Simulation summary

Calculations on CsBiTa2O7 (space group Pmc21) with r2SCAN yield a magnetic moment of 0.0 μB/atom. With r2SCAN, we obtain for GaPtCa (space group Pnma, No. 62) a width of the hyperbolic range of photon energy of 0.00 eV, a lightness L* of 78, a redness a* of -7, a least plasma energy over polarisations of 3.43 eV, a plasmonic quality −ε1/ε2 at 532 nm of 0.42 and a reflectance at 532 nm of 55 %. With PBE, from the Fermi surface, we obtain for Pt2YSi (space group Pnma, No. 62) a mean plasma frequency of 2.80 eV. With r2SCAN+rVV10, we obtain for In2HgMg2 (space group I4/mmm, No. 139) a magnetic moment of 0.0 μB/atom. Calculations on Sr2KSbS4 (space group Cm, No. 8) with r2SCAN+rVV10 yield a density of 3.46 g/cm³, an energy above competing phases of 35 meV/atom and a cohesive energy of 4.13 eV/atom. With r2SCAN, we obtain for BPS4 (space group I-4) a highest vibration at Γ, without the longitudinal shift of 664 cm⁻¹, a frequency of the strongest Raman line of 414 cm⁻¹, a scattering efficiency of the strongest Raman line above 50 cm⁻¹ of 920.7 10⁻⁹ per cm and steradian, a scattering efficiency of all the Raman lines above 50 cm⁻¹, longitudinal ones aside of 3410.0 10⁻⁹ per cm and steradian and a share of the strongest Raman line in the area of all above 50 cm⁻¹, longitudinal ones aside of 27 %. Calculations on ordered BSe0.5S0.5 (space group R3m, No. 160) with r2SCAN, averaged at 300 K yield a mean hole mass of 0.70 mₑ. With r2SCAN+rVV10, we obtain for zirconium silicon selenide (space group P4/nmm, No. 129) a formation energy of -1.2 eV/atom. With r2SCAN, we obtain for KTaSiO5 (space group Pna21) a volume of 15 Å³/atom. Calculations on tungsten disulfide (space group Pnnm, No. 58) with r2SCAN+rVV10 yield a density of 8.10 g/cm³, an energy above competing phases of 390 meV/atom, a cohesive energy of 5.38 eV/atom and a states at Fermi level of 0.44 per eV per atom. Experimentally, WS2 (P63/mmc) has a cohesive energy of 5.71 eV per atom (heats of formation). Experimentally, WS2 (hexagonal, P63/mmc) has a density of 7.5 g/cm³ (298 K). Calculations on PtK2 (space group Fm-3m, No. 225) (temperature: 300) with Boltzmann equation in PET-MAD, on a structure that the potential relaxed and DFT didn't yield a mean lattice thermal conductivity at 300 K by the Boltzmann equation in a learned potential of 2.47 W/(m K), a lattice thermal conductivity in its best direction at 300 K by the Boltzmann equation in a learned potential of 2.47 W/(m K), a lattice thermal conductivity in its worst direction at 300 K by the Boltzmann equation in a learned potential of 2.47 W/(m K), a ratio of the best direction's lattice thermal conductivity to the worst's at 300 K by the Boltzmann equation in a learned potential of 1.00, a mean lattice thermal conductivity with one isotope of each element at 300 K by the Boltzmann equation in a learned potential of 2.48 W/(m K) and a mean width of the phonons, as a share of their frequency, at 300 K by the Boltzmann equation in a learned potential of 2.9 %. Calculations on Nb6ReRh (space group Pm-3) with r2SCAN yield a formation energy of -0.2 eV/atom. With r2SCAN+rVV10, we obtain for thallium bismuth selenide (space group R-3m, No. 166) a formation energy of -0.5 eV/atom. Calculations on ThIrGa (space group P-62m) with r2SCAN yield a resistivity at 300 K of 53 μΩ cm. Calculations on HfCsIO6 (space group P312, No. 149) with r2SCAN yield an electronic permittivity of 2.96. Calculations on zinc blende cadmium selenide (space group F-43m, No. 216) (temperature: 300, grain: 50) with r2SCAN+rVV10 yield a lattice thermal conductivity in its best direction at 300 K by the Boltzmann equation in r2SCAN of 6.99 W/(m K), a mean lattice thermal conductivity with one isotope of each element at 300 K by the Boltzmann equation in r2SCAN of 7.23 W/(m K), a share of the heat-carrying phonons' scattering that is by four-phonon collisions at 300 K by the Boltzmann equation in r2SCAN of 42 %, a free path beyond which half of the heat is carried at 300 K by the Boltzmann equation in r2SCAN of 139.3 nm and a share of the lattice thermal conductivity in r2SCAN with dispersion forces at 300 K that is left in grains of 50 nm of 37 %. With r2SCAN+rVV10, we obtain for Rb2KZn2F7 (space group I4/mmm) (remark: without LO-TO splitting) a highest zone-center phonon of 461 cm-1. With r2SCAN+rVV10, we obtain for NaGeTaS5 (space group P-1, No. 2) a density of 3.93 g/cm³ and a cohesive energy of 4.51 eV/atom. Calculations on LiAs (space group P21/c) with r2SCAN, of the electrons alone, at long wavelengths yield a refractive index of 3.411 and a birefringence of 0.133. Calculations on Hg3Se2Br2 (space group Pmc21, No. 26) with derived from a calculation of effective masses (r2SCAN on HSE06+D3's structure, without spin-orbit coupling) yield a mean hole mass within the layers in r2SCAN of 0.32 mₑ. Calculations on CuYBaAs2 (space group R3m, No. 160) with r2SCAN yield a formation energy of -1.2 eV/atom. Calculations on InRhNb8 (space group P4/m, No. 83) with a learned potential, on a structure that the potential relaxed and DFT didn't yield a volume by a learned potential, on a structure that it relaxed and DFT didn't of 17.70 Å³ per atom, a formation energy by a learned potential, on a structure that it relaxed and DFT didn't of -0.091 eV per atom and an energy above rivals by a learned potential, on a structure that it relaxed and DFT didn't of 66 meV per atom. With HSE06, we obtain for Ti2DyNaO6 (space group P21/m, No. 11) (remark: 4f levels left out) a calculated band gap of 3.9 eV. Calculations on NiFeSi2 (space group P21, No. 4) with r2SCAN yield a volume of 11 Å³/atom. Calculations on Sn2AgNaTe3 (space group R3m, No. 160) with r2SCAN+rVV10 yield a volume of 30 Å³/atom. With r2SCAN+rVV10, we obtain for Pb2OSe (space group Pmmn, No. 59) a volume of 25 Å³/atom. Calculations on Ir7Ru2C (space group R3m, No. 160) with r2SCAN yield a magnetic moment of 0.0 μB/atom. Calculations on Na2Sr2Ti4VSi2O20P (space group P1, No. 1) with r2SCAN yield a density of 3.75 g/cm³, an energy above competing phases of 23 meV/atom and a cohesive energy of 6.14 eV/atom. With phonons alone in PBEsol, at 300 K, we obtain for Ni2BaSi (space group Pmmn, No. 59) a mean free path of electrons at 300 K of 9.5 nm. Calculations on cerium disilicide (space group P6/mmm, No. 191) with PBEsol yield a phonon-limited resistivity at 300 K along the best direction of 11.46 μΩ cm, a ratio of the highest to the lowest resistivity by direction of 2.54, a phonon-limited resistivity at 77 K by Ziman's formula of 1.54 μΩ cm, a rise of the phonon-limited resistivity with temperature at 300 K of 0.41 % per K, a Drude lifetime of the electrons at 300 K of 26.3 fs and a plasma energy in PBEsol of 3.60 eV. With HSE06, we obtain for iron diantimonide (space group Pnnm, No. 58) a calculated band gap of 0.0 eV. When it is measured, the band gap is 0.03 eV (marcasite, single crystal, electrical resistivity). With r2SCAN+rVV10, we obtain for Mn3As2 (space group P21/m) an electron effective mass of 2.15 m_e.